DFT results

We ran DFT-r2SCAN on GeSc₂Se₂Te₂ (space group I-4m2, tetragonal) (biaxial ε∥ = -0.8%, (001) plane) and found that its average volume per atom is 26.2 A^3/atom.
We ran DFT (LDA) on α-quartz silicon(IV) oxide (space group P3₁21, trigonal) (biaxial ε∥ = +2%, (11-20) plane) and found that its average volume per atom is 11.8 A^3/atom. In experiments on unstrained SiO2 (P3221), the volume is 12.56 Å³/atom (diffraction).
We ran r2SCAN+D4 on B1 calcium monosulfide (at 0.5 GPa) and found that its average volume per atom is 22.7 A^3/atom. When CaS (Fm-3m) at ambient pressure is measured, the volume is 23.03 Å³/atom (diffraction).
When L12 NiPt3 (space group Pm-3m) (-2.4% biaxial strain in the (110) plane) is calculated with MACE-MPA-0 (machine-learned potential), the average volume per atom is 14.4 A^3/atom.
When Pb₂TiSnO₆ (space group I4mm, tetragonal) (uniaxial [100] strain of -2%) is calculated with SevenNet-l3i5 (machine-learned potential), the average volume per atom is 13.4 A^3/atom.
When Al₂PAs (space group R3m, rhombohedral) is calculated with BLYP, the average volume per atom is 23.0 A^3/atom.
When Ge₃SiO₈ (space group C2/m, monoclinic) is calculated with CHGNet 0.3.0 (machine-learned potential), the average volume per atom is 9.3 A^3/atom.
When Cs₄SnGeCl₁₂ (space group R-3m, rhombohedral) is calculated with DFT-PBEsol, the average volume per atom is 30.3 A^3/atom.
We ran DFT-PBE on MgCu2SnTe4 (space group I-4) and found that its average volume per atom is 30.8 A^3/atom.
When Sn₅Ge₃ (space group Cm, monoclinic) (uniaxial [010] strain of +2%) is calculated with PET-OMat-S (machine-learned potential), the average volume per atom is 32.0 A^3/atom.
We ran DFT-r2SCAN on Fe₃Ge₂ (space group P-6m2, hexagonal) (remark: doubtful) and found that its average volume per atom is 13.8 A^3/atom.
We ran DFT-PBE on ScZnTlC₂ (space group P-4m2, tetragonal) and found that its average volume per atom is 17.4 A^3/atom.
We ran DFT-PBE on Sn₃N₂P₂ (space group Pm, monoclinic) and found that its average volume per atom is 20.8 A^3/atom.
We ran DFT-PBEsol on MnP-type FeP (space group Pnma) (+3% biaxial strain in the (010) plane) and found that its average volume per atom is 11.3 A^3/atom. When unstrained FeP (Pnma) is measured, the volume is 11.80 Å³/atom (diffraction).
When InGaN₂ (space group P-4m2, tetragonal) is calculated with rev-vdW-DF2, the average volume per atom is 13.9 A^3/atom.
When Mo3TlTe3 (space group P63/m) (-0.5% biaxial strain in the (10-10) plane) is calculated with DFT-PBEsol, the average volume per atom is 24.9 A^3/atom. Experimentally, unstrained Mo3TlTe3 (P63/m) has a volume of 25.20 Å³/atom (diffraction).
We ran DFT-PBEsol on ScGaO₃ (space group C2/m, monoclinic) and found that its average volume per atom is 11.8 A^3/atom.
We ran MACE-MPA-0 (machine-learned potential) on manganese diselenide (MnSe₂) (space group Pa-3, cubic) (remark: not the ground state) and found that its average volume per atom is 18.9 A^3/atom.
When Ag3Cd (space group P63/mmc) is calculated with MACE-MPA-0 (machine-learned potential), the average volume per atom is 18.7 A^3/atom.
We ran DFT-PBE on TaNbO₅ (space group P2₁/m, monoclinic) (biaxial ε∥ = +1.6%, (001) plane) and found that its average volume per atom is 14.5 A^3/atom.
We ran DFT-PBE on SnGe3SeTe3 (space group Cm) and found that its average volume per atom is 28.1 A^3/atom.
We ran DFT (LDA) on In₃GaSbAs₃ (space group R3m, rhombohedral) (biaxial ε∥ = -0.5%, (0001) plane) and found that its average volume per atom is 27.5 A^3/atom.
We ran PBE+U on AgCr₃O₂F₆ (space group P2₁/c, monoclinic) and found that its average volume per atom is 12.3 A^3/atom.
We ran DFT-PBE on PtCu₃ (space group Pm-3m, cubic) and found that its average volume per atom is 13.0 A^3/atom.
We ran DFT-PBEsol on La₄O₃S₃ (space group P2/m, monoclinic) and found that its average volume per atom is 21.1 A^3/atom.
We ran DFT-PBEsol on HfZrTi₂S₈ (space group Pmm2, orthorhombic) and found that its average volume per atom is 18.1 A^3/atom.
We ran PBEsol+U on MgZnO₂ (space group P3m1, trigonal) and found that its average volume per atom is 11.5 A^3/atom.
When t-zirconium(IV) oxide (biaxial ε∥ = -3.6%, (110) plane) is calculated with DFT-PBE, the average volume per atom is 10.9 A^3/atom. Measurements on unstrained ZrO2 (P42/nmc) find a volume of 11.13 Å³/atom (diffraction).
When FeSi-type RuGe (at 1.5 GPa) is calculated with CHGNet 0.3.0 (machine-learned potential), the average volume per atom is 14.3 A^3/atom.
When In₂GaS₃ (space group Immm, orthorhombic) (biaxial ε∥ = +0.75%, (001) plane) is calculated with PET-OMat-S (machine-learned potential), the average volume per atom is 22.2 A^3/atom.
When GaAlPSb (space group Pmm2) is calculated with DFT-PBEsol, the average volume per atom is 24.3 A^3/atom.
We ran PET-OMat-S (machine-learned potential) on R-diniobium pentoxide (uniaxial [100] strain of +1%) and found that its average volume per atom is 14.7 A^3/atom. Measurements on unstrained Nb2O5 (C2/m) find a volume of 14.64 Å³/atom (diffraction).